Pt5InAl4 [P4/mmm] by DFT (LDA) → density of states within about 0.2 eV of the Fermi energy 0.300 states/eV per atom
Cu2MnHfS4 [I-42m], biaxially strained by +1% in the (010) plane by r2SCAN+rVV10 → hole eff. mass (directional harmonic avg.) 1.457 mₑ, maximum local spin moment 4.346 Bohr magnetons
Ga2AlN3 [P3m1] by GW (G₀W₀@HSE06) → computed electronic band gap 4.4 eV [experiment: Ga2AlN3 (alloy, P63mc): band gap = 4.09 eV (film, photoluminescence peak)]
C2N2Te2Se [Pnma], at p = 1 GPa by SCAN+rVV10 → computed electronic band gap 1.2 eV
Cd2Hg2Te3S [P1], -3% uniaxial strain along [001], other dimensions held by hybrid DFT (HSE06) → mean nearest-neighbor separation 2.652 angstrom, minimum first-shell distance around Te 2.787 angstrom, longest Te bond length in the first coordination shell 2.826 angstrom
C10H8Cl2F2N2Pt [P-1], at 1.5 GPa by optPBE-vdW → electron effective mass m* 2.05 mₑ
hexagonal ZrO [P-62m], at 20 GPa by HSE12s → computed electronic band gap 0.0 eV
CaMg2AsSb [P3m1] by optPBE-vdW → ΔEf -0.9 eV per atom
Ba2Mg4Ni2ZnCd [P4mm], on the lattice of Ba2Mg4Au2ZnCd by hybrid DFT (HSE06) (remark: doubtful) → density of states within about 0.4 eV of the Fermi energy 0.584 states/eV per atom
ZrMoSi [P-62m] by PET-OMat-S (machine-learned potential) → volume 17 Å³/atom
Mg2Ni10As3P [C2], biaxially strained by -1.5% in the (010) plane by DFT (r2SCAN) → longest Ni bond length in the first coordination shell 2.792 angstrom, strain perpendicular to the (010) plane 1.952 %
C6H10Br2HgN2S4 [P-1] by rVV10 → volume 14 Å³/atom [experiment: volume = 14.02 Å³/atom (293 K, diffraction)]
C6H8N2O2 [P21/c], at 6 GPa by vdW-DF-cx → computed electronic band gap 1.9 eV
CdBe3S3Te [R3m] by N12 → Debye temperature from elastic wave velocities 392.0 K
In2B3N5 [I-4m2], at p = 4 GPa by hybrid DFT (HSE06) → computed electronic band gap 1.7 eV
Bi2In2Sb2Se9 [C2/m] by HSE06+D3(BJ) → computed electronic band gap 0.8 eV
YTa7O19 [P-6c2], +0.5% biaxial strain in the (0001) plane by DFT-PBEsol (remark: without LO-TO splitting) → highest Γ-point phonon frequency 973 cm^-1
MgHg3Se4 [Pc] by HSE12s → computed electronic band gap 0.7 eV
Ti2ZrMoC4 [C2/m] by DFT-PBEsol → bulk elastic modulus 280 GPa
MgHgS2 [Cm], biaxially strained by -1% in the (001) plane by r2SCANh → computed min. direct gap 2.056 eV
MnPtTe [R3m], ε = -1.5% along [1-100], all other strain components zero by DFT-PBEsol → net magnetization 0.0 Bohr magnetons per atom
FrRb2TaTe4 [I-42m], I-42m ordering by hybrid DFT (HSE06) → unit-cell edge length a 8.923 angstrom, c-axis lattice parameter 9.450 angstrom, ρ_calc 4.791 g/cm^3, mean nearest-neighbor separation 3.027 angstrom
V3B4 [Immm], uniaxial strain ε = -3% along [001] by DFT (r2SCAN) → unit-cell edge length a 2.978 angstrom, cell length b 3.055 angstrom, c-axis lattice parameter 12.77 angstrom, ρ_calc 5.606 g/cm^3, mean nearest-neighbor separation 1.929 angstrom, minimum first-shell distance around B 1.685 angstrom [experiment: V3B4 (Immm): a = 2.982, b = 3.06, c = 13.225 Å (295 K, diffraction, on the paper's own axes); unstrained V3B4 (orthorhombic, Immm): density = 5.43 g/cm³ (theoretical (X-ray) density)]
Ti2NbMoSe8 [Cm], biaxially strained by +0.5% in the (100) plane by r2SCAN+rVV10 → net magnetization 0.2 Bohr magnetons per atom
K2SnHfSe4 [Imma] by DFT-PBEsol → energy difference ΔE with respect to the P2/m arrangement having 46% dissimilar-atom pairs 16.68 meV per atom
La2PtSb2 [P63/mmc] by SevenNet-l3i5 (machine-learned potential) → volume 30 Å³/atom
SrMgSn2Se4 [Cmmm], biaxially strained by -1.5% in the (100) plane by DFT (LDA) → computed electronic band gap 0.0 eV
SnZnO2 [P4mm] by r2SCAN+rVV10 → unit-cell edge length a 3.875 angstrom, c-axis lattice parameter 13.22 angstrom, ρ_calc 5.422 g/cm^3, mean nearest-neighbor separation 2.095 angstrom
Tl2Ni3Se4 [Fmmm] by hybrid DFT (HSE06) → volume 23 Å³/atom
HfTiSnS6 [Cm] by rev-vdW-DF2 → hole eff. mass (directional harmonic avg.) 0.749 mₑ
Ca4Se3 [R-3m] by rev-vdW-DF2 → volume 29 Å³/atom
ScAlCl6, sheet, both in-plane lattice constants changed by +3% by SCAN (remark: doubtful) → hole eff. mass (directional harmonic avg.) 2.486 mₑ